CH4AgClN2S (Pbca): calculated and measured properties

Volume: calculated: r2SCAN+rVV10 12.17 Å³/atom | measured: 12.47 Å³/atom (100 K, diffraction)